Simulation summary

Within vdW-DF3-opt2, olivine-type LiNiPO₄ (remark: without LO-TO splitting) is found to have an ω_max(Γ) of 1076 cm^-1.
eulytite-type Bi₄Ge₃O₁₂ was studied in MS2, where its a-axis lattice constant equals 10.510 Å. In the lab, it shows a = 10.527 Å (eulytite type).
tetragonal PbTiO₃ [P4mm] was studied in BLYP (remark: it relaxed far from the starting structure), where its volume equals 15.0 Å3/atom. Experimentally, it has a volume of 12.68 Å³/atom (298 K, diffraction).
C15 LaRu₂ was studied in DFT-PBE, where its E_form equals -0.09 eV/atom.
CsNbB₂O₆ [Pmn2₁] (at the r²SCAN equilibrium geometry) was studied in r²SCANh, where its calculated energy band gap equals 4.64 eV.
Within LAK, chalcopyrite AgInTe₂ is found to have an E_form of -0.45 eV/atom. When it is measured, the formation enthalpy is -123 kJ/mol.
bismuthinite (Bi₂S₃) [Pnma] was studied in PBE+D3, under hydrostatic pressure, where its incompressibility equals 40 GPa. In experiments on it, the bulk modulus is 36.6 GPa (pressure-volume equation of state).
Li2SiO3 [Cmc21] was studied in r²SCAN0, where its E_form equals -2.79 eV/atom. Experimentally, it has a formation enthalpy of -1648 kJ/mol, or -2.846 eV/atom (powder, 298.15 K, hydrofluoric acid solution calorimetry).
alpha-SrTa₂O₆ (at the r²SCAN equilibrium geometry) was studied in mBJ, where its calculated smallest valence-to-conduction band separation at the same k-point equals 4.61 eV. Measurements on it find a band gap of 4.4 eV (orthorhombic).
Within DFT (LDA), half-Heusler MnIrSn (remark: in its own antiferromagnetic order) is found to have a total magnetic moment per atom of 0.00 μ_B/atom.
LiLuF4 [I41/a] was studied in DFT-PBEsol, where its a-axis lattice constant equals 5.120 Å and its c equals 10.479 Å. In the lab, it shows a = 5.123, c = 10.52 Å (single crystal).
wurtzite CdSe [P63mc] was studied in DFT-PBEsol (remark: the highest of several in any direction), where its wavenumber of the LO mode at the zone centre equals 199 cm^-1. When it is measured, the zone-centre LO phonon is 26.1 meV (bulk).
chalcopyrite LiInTe₂ was studied in PBE0, where its calculated smallest valence-to-conduction band separation at the same k-point equals 2.93 eV. In the lab, it shows a band gap of 1.46 eV (chalcopyrite).
RhSi [P21/c] was studied in LAK, where its a-axis lattice constant equals 4.600 Å, its cell length b equals 4.603 Å, its c equals 5.616 Å and its crystallographic angle β equals 114.78 deg. In experiments on it, a = 4.589, b = 4.573, c = 5.524 Å (powder, on the paper's own axes).
rock-salt EuS was studied in r²SCAN+D3, where its E_form equals -2.50 eV/atom. In the lab, it shows a formation enthalpy of -451.9 kJ/mol (cubic, 298 K).
Within DFT-HSE06, LiCuVO₄ [Imma] (r2SCAN+D3 geometry) (remark: on the structure from r²SCAN+D3, of the electrons alone, at long wavelengths) is found to have an index of refraction of 2.07 and a birefringence of 0.209.